Computed values

Si(SeO₃)₂ (P3̄) by r²SCAN -> bulk elastic modulus 26 GPa
ordered Ge₀.₅Si₀.₅O₂ (P2/c) by r²SCAN -> shear modulus G 186 GPa, Young's modulus E 460 GPa
scandium indium sulfide Sc₃InS₆ (R3) by HSE -> ΔH_f -1.7 eV atom⁻¹
aluminum niobium oxide AlNbO₃ (Pmn2₁) by r²SCAN -> bulk elastic modulus 156 GPa
ScTaRu2 (Fm-3m) by r²SCAN -> volumetric mass density 11.22 g cm⁻³, energy above the convex hull of competing phases -58 meV/atom, cohesive energy per atom 6.82 eV atom⁻¹, density of states at the Fermi energy 0.10 per eV per atom
cesium vanadium selenide Cs₂VSe₃ (Cmcm), temperature: 300 by r²SCAN (remark: without scattering by spins) -> κ_L along the highest-κ direction at 300 K (r2SCAN, BTE) 1.09 W m-1 K-1, direction-averaged phonon thermal conductivity of the isotopically pure crystal at 300 K from the Boltzmann transport equation with r2SCAN 0.60 W m-1 K-1, κ_ph,a (300 K, r2SCAN BTE) 0.33 W m-1 K-1, lattice thermal cond. κ_latt ∥ b (T = 300 K, r2SCAN, Boltzmann eq.) 0.35 W m-1 K-1, lattice thermal conductivity along [001] at 300 K obtained by solving the BTE with r2SCAN force constants 1.09 W m-1 K-1
ordered Cs₂SnBr₁.₅Cl₄.₅ (P4mm), temperature: 300 by r²SCAN -> κ_L along the highest-κ direction at 300 K (r2SCAN, BTE) 0.41 W m-1 K-1, direction-averaged phonon thermal conductivity of the isotopically pure crystal at 300 K from the Boltzmann transport equation with r2SCAN 0.39 W m-1 K-1, relative weight of four-phonon processes in the scattering of heat-conducting phonons at 300 K (r2SCAN Boltzmann transport) 23.1 %, Λ_50 at 300 K (phonon BTE, r2SCAN) 7.1 nm, κ_ph,a (300 K, r2SCAN BTE) 0.41 W m-1 K-1, lattice thermal cond. κ_latt ∥ b (T = 300 K, r2SCAN, Boltzmann eq.) 0.41 W m-1 K-1
magnesium tin nitride MgSnN₂ (P4̄m2) by HSE -> theoretical minimum vertical gap between the valence and conduction bands 2.03 eV, volumetric mass density 5.15 g cm⁻³, energy above the convex hull of competing phases 32 meV/atom; vs measured: MgSnN2 (alloy, Fm-3m): band gap 2.3 eV
beryllium palladium telluride Be₅PdTe₆ (P4₂/mmc) by r²SCAN -> net magnetization 0.0 μ_B/atom
ordered Ag₄Br₀.₅Cl₀.₅ (P4/nmm) by r²SCAN -> ratio of the two largest principal plasma energies (smaller/larger) 1, solar absorptivity of a planar surface 30 %, T_vis (daylight, 10 nm thick film) 68 %, plasmonic quality factor −ε_1/ε_2 at 633 nm 2.54, spectral reflectance at 633 nm 76 %, reflectivity difference ΔR between polarisations at λ = 633 nm 18 points
rhenium technetium silicide ReTc₂Si (P4/mmm), (1 1 0) surface by r²SCAN -> electron work function 4.7 eV
strontium aluminum germanide SrAl₂Ge₂ (P3̄m1) by r²SCAN+rVV10 -> net magnetization 0.0 μ_B/atom
K₂AgAu₂ intermetallic (Immm) by r²SCAN+rVV10 -> width of the hyperbolic energy window 1.41 eV, chroma C* 9, CIE 1976 lightness (L*) 70, CIELAB a* 6, b* -7, lowest plasma energy E_p over electric-field directions 2.72 eV
Ag₂HgGeTe₂S₂ (C2) by G0W0 from r²SCAN (with r²SCAN's spin-orbit coupling added) -> theoretical min. direct gap (G0W0, incl. SOC) 0.74 eV, theoretical offset of the smallest direct gap above the band gap in G0W0 with SOC 0.00 eV
Ra₂SiO₄ (Pnma), (0 1 0) surface by r²SCAN -> surface formation energy 0.8 J/m2
MgCu3 (Pm-3m) by r²SCAN -> spin polarization of the current (negative for minority spin) 0.00 %, smallest principal value of the plasma frequency tensor 8.75 eV, plasma frequency maximized over polarization directions 8.75 eV, ρ_0λ 7.3 10⁻¹⁶ Ω m², ρλ figure of merit along the optimum axis 7.3 10⁻¹⁶ Ω m², resistivity–mean free path product along the least favorable axis 7.3 10⁻¹⁶ Ω m²
sodium lanthanum antimonide Na₆LaSb₃ (R3̄m) by HSE -> ΔH_f -0.7 eV atom⁻¹
ScIr₂Al intermetallic (Fm3̄m) by r²SCAN -> bulk elastic modulus 213 GPa
V4N3 (I4/mmm) by r²SCAN -> ΔH_f -1.1 eV atom⁻¹
LiPo₄Te₃ (Pm3̄m) by r²SCAN+rVV10 -> net magnetization 0.0 μ_B/atom
zinc indium gallium oxide ZnIn₂Ga₂O₇ (P6₃mc) by GGA-PBEsol -> bulk elastic modulus 177 GPa
CdAs2 (I4122), temperature: 300 by r²SCAN+rVV10 -> lattice thermal conductivity along [001] at 300 K obtained by solving the BTE with r2SCAN force constants 5.26 W m-1 K-1
CaGe(BF₄)Cl₃ (R3̄) by r²SCAN+rVV10 -> volumetric mass density 2.46 g cm⁻³, energy above the convex hull of competing phases 67 meV/atom, cohesive energy per atom 4.57 eV atom⁻¹
thulium silver telluride TmAgTe₂ (P3̄m1) by PBEsol, with HSE06's band energies -> ρ_acoustic/ρ_total for holes, to the nearest 5% 5 %, τ_m (holes) 27 fs, hole mobility μ_h along the tetragonal, trigonal or hexagonal c axis 92 cm2/V·s, μ_h (best axis, full matrix elements) 180 cm2/V·s, absolute value of the Seebeck coefficient S at p = 10¹⁸ cm⁻³ (p-type, same model) 420 μV K⁻¹, hole density-of-states effective mass (HSE06 bands) 0.62 m₀
Sn3GeS4 (R3) by r²SCANh -> theoretical minimum vertical gap between the valence and conduction bands 2.24 eV, theoretical band gap including spin-orbit coupling 2.17 eV, volumetric mass density 4.33 g cm⁻³, energy above the convex hull of competing phases 61 meV/atom; vs measured: Ge0.25Sn0.75S (Pnma): smallest direct gap 1.31 eV (nanostructure, diffuse reflectance), band gap 1.27 eV (nanostructure, diffuse reflectance)
Lu₂Rh₃Al₉ intermetallic (Cmcm) by r²SCAN -> shear modulus G 83 GPa, Young's modulus E 205 GPa
PbPo (P6₃/mmc) by HSE -> theoretical band gap E_g 0.0 eV
Mg₄B₆O₁₂Te (I4̄3m) by first-order quasi-harmonic phonons in HSE06 (with r²SCAN's k-mesh correction) -> HSE06 volume at 300 K including vibrational effects 10.42 A^3/atom, proportion of the positive thermal expansion contribution cancelled by negative-Grüneisen phonons at 300 K in HSE06 23 %
La₂(SeO₃)₃ (P1̄) by r²SCAN -> ΔH_f -2.0 eV atom⁻¹; vs measured: La2(SeO3)3 (Pnma): formation enthalpy -2852.2 kJ/mol (298 K)
strontium silver oxide SrAg₂O₄ (I4₁/a) by r²SCANh -> theoretical minimum vertical gap between the valence and conduction bands 2.27 eV, volumetric mass density 6.40 g cm⁻³
Sb2SiO5 (Cmc21), (100) surface by r²SCAN+rVV10 -> surface formation energy 0.6 J/m2
trirutile NiTa₂O₆ by Boltzmann equation in r²SCAN+U -> relative contribution of phonon coherences to the lattice thermal conductivity at 300 K (BTE, r2SCAN+U) 8.29 %, mean phonon Γ/ω at 300 K (r2SCAN+U BTE) 3.07 %